Computed values

At the vdW-DF2 level, NaB15 [Imma] shows an average volume per atom of 8 Å³/atom. As measured, it has a volume of 7.92 Å³/atom (diffraction).